First-principles data

Crystal  Symmetry  System  Theory  Remark  Result  lab value
Na₂La₂Si₃O₁₀  I4/mmm  (001) plane strained biaxially by -2.4%  PBEsol  -  hole eff. mass (directional harmonic avg.) 1.240 mₑ; strain energy Es 14.78 meV per atom; average in-plane normal stress (+ tensile, − compressive) -9.713 GPa  -
Ta2O5  Pmmn  -1.5% uniaxial strain along [001]  PBEsol  doubtful  hole eff. mass (directional harmonic avg.) 2.094 mₑ  -
Ni₆MgAlC₂  P4/mmm  -  MACE-MPA-0 (machine-learned potential)  -  V/N 10.9 Å³ per atom  -
Fe2PtNi2  I4mm  -  PET-OMat-S (machine-learned potential)  -  V/N 12.3 Å³ per atom  -
β-SbO2  C2/c  -  PET-OMAD-S+D3(BJ) (machine-learned potential)  -  V/N 12.4 Å³ per atom  volume = 12.66 Å³/atom (diffraction)
InGa₄AlP₆  P3m1  -  SevenNet-l3i5 (machine-learned potential)  -  lowest zone-center optical phonon frequency (negative if imaginary) 42.99 cm⁻¹  -
α-quartz SiO₂  -  (0001) plane strained biaxially by +1%  r²SCAN  -  strain perpendicular to the (0001) plane -0.234 %  -
PtNiGeSi  P2₁/m  -  PBE  -  shortest Si–neighbor distance in the first coordination shell 2.279 Å; maximum first-shell bond length around silicon 2.488 Å  -
alpha-LiGaO2  R-3m  -1.2% uniaxial strain along [11-20]  PBEsol  -  static dielectric constant κ 15.8  unstrained LiGaO2 (Pna21): static permittivity = 8.5 (for longitudinal-wave transducer element)
Cs₂Au₄CdS₄  Ibam  -  PBE+D3  -  electron band mass 0.48 mₑ  -
PbSnMoO₆  P312  -  PBEsol  -  heat of formation -1.72 eV/atom  -
CsAg₃O₂  P3̄m1  (0001) plane strained biaxially by +0.8%  PET-OMat-S (machine-learned potential)  -  strain energy Es 0.466 meV per atom; average in-plane normal stress (+ tensile, − compressive) 0.330 GPa  -
NaCl-type NaBr  -  +2.4% (001) biaxial strain, out-of-plane dimension fixed  PET-OMat-S+D3(BJ) (machine-learned potential)  without LO-TO splitting  highest phonon wavenumber at q = 0 (without LO–TO splitting) 150 cm⁻¹  NaBr (Fm-3m): highest zone-centre phonon = 135 cm⁻¹ (film, far-infrared transmission)
HfMoS₄  P6̄m2  -  PBE+D3(BJ)  -  lowest zone-center optical phonon frequency (negative if imaginary) 24.59 cm⁻¹  -
Ni₂PClBr₂  -  two-dimensional (2D) nanosheet, uniaxial strain of +1.5% in the sheet plane, transverse to the shortest primitive vector  PBEsol  doubtful  strain energy Es 0.935 meV per atom  -
BaSr₂Ti₃O₉  Cmmm  (001) plane strained biaxially by -1%  PBEsol  -  calculated minimum direct energy gap 2.021 eV  -
Ti₂CO  P6̄m2  -  SevenNet-0 (machine-learned potential)  -  lowest zone-center optical phonon frequency (negative if imaginary) 103.9 cm⁻¹  -
Ti₂Hf₂VN₅  I4mm  -  PET-OMat-S (machine-learned potential)  -  Voigt–Reuss–Hill shear modulus 140.2 GPa; Young's modulus E in the Hill approximation 355.2 GPa; c11 451.6 GPa; c12 198.6 GPa; c13 124.8 GPa; c33 485.1 GPa  -
ordered Ge₀.₂₅Si₀.₇₅  P3m1  uniaxial strain ε = -1.6% along [0001]  GFN1-xTB (tight binding)  -  V/N 22.4 Å³ per atom  -
LaNbO4  Pmc21  -  r²SCAN  -  hole eff. mass (directional harmonic avg.) 1.311 mₑ  -
Hf3VCN3  Amm2  spins ferromagnetic  r²SCAN  doubtful: it includes the strain energy of another functional's geometry  heat of formation -1.65 eV/atom  -
BaHF  F-43m  -  GW (G0W0 from PBE)  -  calculated Eg 6.32 eV  -
SnOS  P4/nmm  -  r²SCAN  -  density of electronic states g(E) within roughly 0.2 eV on either side of the Fermi level 0.383 states/eV per atom  -
Eu₄PdIn₁₂  Im3̄m  -  PBE+U  -  net magnetic moment μ 0.00 μB/atom  -